Computed values

At the Boltzmann equation in the hybrid HSE06, with Os's mass set to 300 level, OsSiS [Pmn2$_1$] (temperature: 300, mass of: Os, mass: 300.0) shows an average lattice thermal conductivity at 300 K from the Boltzmann transport equation (HSE06, mass of one element changed) of 39.45 W/(m·K), a maximum directional κ$_{lat}$ at T = 300 K from the phonon BTE with HSE06 force constants and an artificial mass for one element of 46.06 W/(m·K), a smallest eigenvalue of κ$_{lat}$ (HSE06, phonon BTE, T = 300 K, one element's mass altered) of 35.49 W/(m·K), a phonon thermal conductivity anisotropy (highest/lowest direction) at 300 K from the Boltzmann equation in HSE06, with mass substitution on one element of 1.30, an average isotopically pure lattice thermal conductivity at 300 K (BTE, HSE06, atomic mass of one element changed) of 41.21 W/(m·K) and a mean relative phonon linewidth at 300 K (BTE, HSE06, one element's mass changed) of 0.45 %.
At the r²SCAN+U level, clinopyroxene CaMnSi$_2$O$_6$ shows a modulus of elasticity in shear of 58 GPa and an elastic modulus (E) of 147 GPa.
At the r2SCAN level, CaGeN$_2$ [Pna2$_1$] shows a maximum thickness-extensional electromechanical coupling k_t² of 6.8 %, a highest longitudinal piezoelectric charge constant of 13.9 pC/N, a maximum longitudinal piezoelectric stress coefficient of 1.32 C m⁻², a highest e$_{31}$,f of a substrate-clamped film of 1.70 C m⁻², a largest g$_{33}$ over all crystal orientations of 94.2 mV m/N and a (e$_{31}$,f²/ε)_max of 22.7 GPa.
At the HSE06 level, Ba$_3$LaAlTiO$_8$ [Pc] shows a calculated smallest direct band-gap energy E$_g$,dir of 5.62 eV and a calculated E$_g$ (with SOC) of 5.51 eV.
According to r2SCAN, YTcB$_2$ [Pnma] has a modulus of elasticity in shear of 129 GPa and an elastic modulus (E) of 316 GPa.
At the r2SCAN level, Ti$_4$Ge$_2$N$_7$ [P$\bar{3}$m1] (substrate: SiC(0001)) shows a misfit strain for the best simple match to 4H-SiC(0001) of 1.7 %, an epitaxial strain on 4H-SiC(0001) at the optimal symmetry-conserving lattice match of 1.7 %, a lattice mismatch strain on 4H-SiC(0001) (best simple match that preserves symmetry) of 1.7 % and a minimal coincident interface area (MCIA) with 4H-SiC(0001) at 2% tolerance of 8 Å².
At the r2SCAN level, PaTa$_2$B$_3$O$_{12}$(1 1 1) [C2/c] shows an E$_{surf}$ of 0.7 J/m2.
According to r2SCAN, Zr$_3$GeN [Cmcm] has a calculated band gap of 0.0 eV.
According to Boltzmann equation in r²SCAN, Si$_3$Te$_5$Se [P2$_1$/c] (temperature: 300) has a κ$_l$,avg at T = 300 K (r²SCAN) of 0.83 W/(m·K), a minimum principal component of κ$_{ph}$(300 K) from the BTE at the r²SCAN level of 0.59 W/(m·K), a lattice thermal conductivity anisotropy ratio κ$_{max}$/κ$_{min}$ at 300 K (BTE, r2SCAN) of 1.64, a mean relative phonon linewidth at 300 K (BTE, r2SCAN) of 1.01 % and an off-diagonal share of the lattice thermal conductivity at 300 K from r2SCAN Boltzmann transport of 13.65 %.
At the r²SCAN+rVV10 level, Nb$_2$MoO$_8$ [Cmm2] shows a volume of 12 Å³/atom.
According to r2SCAN, Y$_2$O$_3$ [R$\bar{3}$c] has a formation energy from the elements of -3.8 eV/atom. Measurements on Y2O3 (Ia-3) find a formation enthalpy of -1906.7 kJ/mol.
According to r²SCAN with independent particles and HSE06's gap, where absorption reaches 1 per μm, Sr$_3$Ca$_2$YAlSn$_5$O$_{18}$ [P2$_1$/m] (gap: HSE06, wavelength: 589, thickness: 500) (remark: by direct transitions alone, 0.26 eV above the indirect gap) has a photon energy at which the absorption coefficient reaches 1 μm⁻¹ of 4.50 eV.
According to r2SCAN, Sc2Nb4C3N3 [P-3m1] has a net magnetization of 0.0 μB/atom.
At the Boltzmann equation in PET-MAD, on a structure that the potential relaxed and DFT didn't level, La$_3$YW$_4$B$_{16}$ [Pm] (temperature: 300) shows a coherence (tunnelling) conductivity normalised to total κ$_L$ at 300 K (BTE, MLIP force constants) of 0.67 %, a four-phonon scattering fraction for heat-carrying phonons at 300 K (BTE, MLIP) of 3.5 %, a Λ$_{50}$ at 300 K (phonon BTE, MLIP) of 186.1 nm, a 300 K lattice thermal conductivity (LTC) along a from the Peierls–Boltzmann equation using a machine-learned potential of 29.67 W/(m·K), a BTE-calculated LTC along the b axis at 300 K using a machine-learning force field (MLFF) of 36.56 W/(m·K) and a c-axis phonon thermal conductivity κ$_{ph}$ at T = 300 K (Boltzmann transport equation, MLFF) of 25.16 W/(m·K).
At the r2SCAN level, Be$_2$In$_2$Si$_2$O$_7$ [Pc] shows a formation energy from the elements of -2.4 eV/atom.
At the r2SCAN level, PaTcGe [Pnma] shows a decomposition energy ΔE$_d$ (compound minus competing phases) of 34 meV/atom and an electronic density of states at the Fermi level N(E$_F$) of 0.70 per eV per atom.
According to r²SCAN+rVV10, Se11S [C2] has a formation energy from the elements of 0.0 eV/atom.
At the r²SCAN+rVV10 level, BaGeO(TeO$_3$)$_2$ [C2] shows a formation energy from the elements of -1.8 eV/atom.
At the a model fitted to full electron-phonon transport (PBEsol, on bands fitted to HSE06's, with spin-orbit coupling) level, WSe$_2$ [P$\bar{6}$m2] (carriers: electrons) shows a maximum n-type power factor (direction-averaged, from a model fitted to full matrix elements) of 110 μW/(cm K²).
According to r²SCAN+rVV10, 3C-SiC (temperature: 300, grain: 20) has a r2SCAN BTE lattice thermal conductivity along c at 300 K of 501.17 W/(m·K). Experimentally, it has a thermal conductivity of 340 W/(m K) (290 K, handbook value).
At the r²SCAN+rVV10 level, Cs₂HgSnTe₄ [Fddd, #70] shows a formation energy from the elements of -0.7 eV/atom.
At the r2SCAN level, Sc7O2N5 [C2/m] shows a modulus of elasticity in shear of 159 GPa and an elastic modulus (E) of 381 GPa.
According to r²SCAN, harmonic, Sc$_3$GeS$_2$ [Immm] has a maximum phonon energy ħω_max (r²SCAN) of 296 cm⁻¹, a min. cell-doubling phonon freq. (r2SCAN, imaginary as negative) of 86 cm⁻¹, a high-to-low edge ratio of the lowest-lying vibrational band gap at the r2SCAN level (1 if no gap opens) of 1, a one-dimensional root-mean-square displacement of germanium at 0 K from r2SCAN of 0.038 Å, an average vibrational frequency of Ge (r2SCAN) of 189 cm⁻¹ and a Ge-sublattice mean force constant at the r2SCAN level of 172 N/m.
At the r²SCAN, for the best-conducting or the mean polarisation level, Sc$_{17}$Ti$_{18}$N$_{36}$ [C2/m] shows a lowest plasmon energy ħω_p (highest-conductivity or averaged polarization) of 1.84 eV.